DFT results

* La(SeO4)F [C2/m, No. 12]: r2SCAN with spin–orbit coupling Eg (r2SCAN+SOC) 5.04 eV
* Lu(OH)2Cl [P21/m]: r2SCAN with spin–orbit coupling Eg (r2SCAN+SOC) 5.34 eV
* CsPaV2O8 [P-3m1, No. 164]: r2SCAN with spin–orbit coupling Eg (r2SCAN+SOC) 3.43 eV
* LaSe2 [Pma2]: r2SCAN with spin–orbit coupling Eg (r2SCAN+SOC) 0.37 eV; vs measured: LaSe2 (P21/c): band gap = 1.06 eV (film, optical transmission)
* BaGeSe2 [C2/c]: r2SCAN with spin–orbit coupling Eg (r2SCAN+SOC) 1.81 eV
* RhSbO4 [Imma, No. 74]: r2SCAN with spin–orbit coupling Eg (r2SCAN+SOC) 1.85 eV
* CaGeF [R-3m]: r2SCAN with spin–orbit coupling Eg (r2SCAN+SOC) 1.49 eV
* CsSi3O6(OH) [P212121, No. 19]: r2SCAN with spin–orbit coupling Eg (r2SCAN+SOC) 5.56 eV
* Sr5GeBi2 [Pnma, No. 62]: r2SCAN with spin–orbit coupling Eg (r2SCAN+SOC) 0.37 eV
* cubic inverse perovskite Sr3GeO: r2SCAN with spin–orbit coupling Eg (r2SCAN+SOC) 0.00 eV
* NaAsTeO6 [P-31c, No. 163]: r2SCAN with spin–orbit coupling Eg (r2SCAN+SOC) 3.58 eV
* Li6WN4 [P42/nmc, No. 137]: r2SCAN with spin–orbit coupling Eg (r2SCAN+SOC) 3.56 eV
* Ag2InBSe4 [I-4, No. 82]: r2SCAN with spin–orbit coupling Eg (r2SCAN+SOC) 0.93 eV
* Ba2MgAl2As4 [C2/m, No. 12]: r2SCAN with spin–orbit coupling Eg (r2SCAN+SOC) 0.62 eV
* Cd(SH)2 [P-1, No. 2]: r2SCAN with spin–orbit coupling Eg (r2SCAN+SOC) 2.84 eV
* TlNbO4 [P2/c, No. 13]: r2SCAN with spin–orbit coupling Eg (r2SCAN+SOC) 2.62 eV
* C13H12AgN3S2 [P-1, No. 2]: r2SCAN with spin–orbit coupling Eg (r2SCAN+SOC) 2.54 eV
* C8H16Cl3N4S2Sb [P-1, No. 2]: r2SCAN with spin–orbit coupling Eg (r2SCAN+SOC) 3.08 eV
* Rb2SrCdF6 [Fm-3m, No. 225]: r2SCAN with spin–orbit coupling Eg (r2SCAN+SOC) 5.47 eV
* C21H15ClO [Cc]: r2SCAN with spin–orbit coupling Eg (r2SCAN+SOC) 2.28 eV
* PbB12H12 [P31c]: r2SCAN with spin–orbit coupling Eg (r2SCAN+SOC) 3.50 eV
* CaZn2Sb2 [P-3m1, No. 164]: r2SCAN with spin–orbit coupling Eg (r2SCAN+SOC) 0.00 eV; vs measured: band gap = 0.26 eV (polycrystal, thermal gap from the Seebeck maximum)
* Li4Y3SbS8 [R-3m, No. 166]: r2SCAN with spin–orbit coupling Eg (r2SCAN+SOC) 1.88 eV
* BaSb2O6 [P-31m, No. 162]: r2SCAN with spin–orbit coupling Eg (r2SCAN+SOC) 3.79 eV